Computed values

DFT-LDA predicts that C36 Co₂Nb (space group P6₃/mmc, No. 194) (under an applied pressure of 5 GPa) has a density of states within about 0.4 eV of the Fermi energy of 1.473 states/eV per atom.
PBE+D3(BJ) gives GaAlP2 (space group P-4m2) (remark: without LO-TO splitting) a top zone-centre optical mode of 441 cm⁻¹.
DFT (PBEsol) gives Nb₃Au₂S₆Te (space group P6̄2m, No. 189) (remark: doubtful) a mean distance to the closest neighbouring atom of 2.427 Å and an average Au-site bond length (2 nearest neighbors) of 2.403 Å.
Stillinger-Weber (force field) gives cubic zinc(II) sulfide (uniaxial strain ε = -1% along [111]) a volume per atom of 19.7 Å³ per atom. In experiments on unstrained ZnS (F-43m), the volume is 19.09 Å³/atom (diffraction).
GW (G₀W₀@PBE) gives GaB₂N₂P (space group P3m1, No. 156) a computed direct gap E_g,dir of 2.426 eV.
optB88-vdW predicts that ordered GeS₁.₄Se₀.₆ (space group P3m1, No. 156) (remark: doubtful: it includes the strain energy of another functional's geometry) has a formation enthalpy of -0.33 eV/atom.
DFT (PBEsol) predicts that AgAlO₂ (silver aluminium oxide) (space group P6₃/mmc, No. 194) (biaxial ε_∥ = +1.5%, (0001) plane) has a computed direct gap E_g,dir of 2.679 eV.
DFT (PBE) predicts that R8 elemental silicon (space group R3̄, No. 148) has a crystal density of 2.550 g/cm³, a mean distance to the closest neighbouring atom of 2.368 Å, a cell parameter a of 9.459 Å, a unit-cell edge length c of 5.664 Å and a shortest Si–X distance (X any atom) of 2.363 Å. Experiment gives Si (Fd-3m) a density of 2.3296 g/cm³ (near STP).
rev-vdW-DF2 predicts that CdSnSSe (space group Pm, No. 6) (biaxial ε_∥ = +1.5%, (001) plane) has a longest center-to-vertex distance in the S coordination polyhedron of 3.178 Å and an ε_⊥ (normal to the (001) plane) of -0.772 %.
HSE06@PBE gives α-Sn2P2O7 (space group P21/c) a computed energy gap of 4.22 eV.
DFT (PBE) predicts that Be₂LiSiGe (space group P4/nmm, No. 129) (biaxial ε_∥ = -1.5%, (001) plane) has a strain energy per atom of 3.199 meV/atom and a mean in-plane stress σ_∥ (positive = tensile) of -2.665 GPa.
DFT (PBEsol) gives Ba2TiRuO6 (space group Fm-3m) (started as Fm-3m) a magnetic moment of 0.20 Bohr magnetons per atom.
DFT (PBEsol) gives Na₃TaS₄ (sodium tetrathiotantalate) (space group P4̄3m, No. 215) a volume per atom of 40.5 Å³ per atom.
r2SCAN meta-GGA predicts that ZnCuCl₄ (space group P4̄m2, No. 115) has a magnetic moment of 0.17 Bohr magnetons per atom.
DFT-LDA gives BaSrHfZrO6 (space group P2/m) (at 2 GPa) an effective mass of electrons of 0.49 m_e.
GW (G₀W₀@PBE) predicts that BaSe (space group Fm-3m) (on the lattice of BaS) has a computed energy gap of 2.81 eV. When unstrained BaSe (Fm-3m) is measured, the band gap is 3.7 eV.